First-principles data

Q: What does r²SCAN+D3(BJ) give for CoS in P4/nmm?
A: The lattice parameter a is 3.605 Å, the c-axis length is 4.810 Å, the density ρ is 4.834 g/cm³, the mean distance to the closest neighbouring atom is 2.155 Å and the average distance from Co to its 4 nearest neighbors is 2.155 Å.
Experiment gives CoS (P63/mmc) a density of 5.95 g/cm³.

Q: What does r²SCAN give for ordered Cd0.25Zn0.75WO4 in P2 (+1% isotropic strain within the (100) plane)?
A: The lattice parameter a is 6.759 Å, the lattice constant b is 5.841 Å, the c-axis length is 6.995 Å, the density ρ is 7.823 g/cm³, the mean distance to the closest neighbouring atom is 1.877 Å and the shortest O–neighbor distance in the first coordination shell is 1.783 Å.

Task: estimate the r²SCAN+rVV10 result for CoC2N2S2 in C2/m (at 2 GPa).
Answer: lattice parameter a 10.46 Å, lattice constant b 3.593 Å, c-axis length 5.770 Å, density ρ 2.762 g/cm³ and mean distance to the closest neighbouring atom 1.414 Å
As measured, CoC2N2S2 (C2/m) at ambient pressure has a density of 1.955 g/cm³. As measured, CoC2N2S2 (C2/m) has a = 10.612, b = 3.709, c = 6.14 Å (1.5 K, neutron powder diffraction, on the paper's own axes).

Task: estimate the r²SCAN result for Hf2ZrTaN4 in Pmm2.
Answer: lattice parameter a 3.099 Å, lattice constant b 5.480 Å, c-axis length 5.380 Å, density ρ 12.45 g/cm³ and mean distance to the closest neighbouring atom 2.240 Å

Q: What does PBEsol give for ZrCuGaSn in P-1?
A: The lattice parameter a is 4.005 Å, the lattice constant b is 4.038 Å, the c-axis length is 4.304 Å, the density ρ is 8.188 g/cm³, the mean distance to the closest neighbouring atom is 2.843 Å and the average distance from Cu to its 12 nearest neighbors is 2.911 Å.

Task: estimate the HSE06 result for K2Li2PtO4 in C2/m (-0.5% axial strain in the [001] direction).
Answer: lattice parameter a 11.80 Å, lattice constant b 3.237 Å, c-axis length 5.977 Å, density ρ 5.395 g/cm³, mean distance to the closest neighbouring atom 2.062 Å and shortest O–neighbor distance in the first coordination shell 1.831 Å

Q: What does r²SCAN give for Na2YBiTe4 in P2/m (+1% isotropic strain within the (100) plane)?
A: The lattice parameter a is 7.709 Å, the lattice constant b is 4.499 Å, the c-axis length is 8.029 Å, the density ρ is 5.397 g/cm³, the mean distance to the closest neighbouring atom is 3.156 Å and the shortest Na–neighbor distance in the first coordination shell is 3.254 Å.

Q: What does r²SCAN give for Ga2Al2N3As in P3m1 (external pressure of 5 GPa)?
A: The lattice parameter a is 3.266 Å, the c-axis length is 11.08 Å, the density ρ is 5.036 g/cm³, the mean distance to the closest neighbouring atom is 1.977 Å, the shortest Al–neighbor distance in the first coordination shell is 1.893 Å and the longest center-to-vertex distance in the Al coordination polyhedron is 1.948 Å.